First-principles data

Compound, Symmetry, experimental value, Theory, Calculated TB-mBJ bandgap [eV]
tetragonal Bi₂OS₂, "P4/nmm, no. 129", "band gap = 0.99 eV (tetragonal layered, CeOBiS2 type, powder, diffuse reflectance)", mBJ, 1.29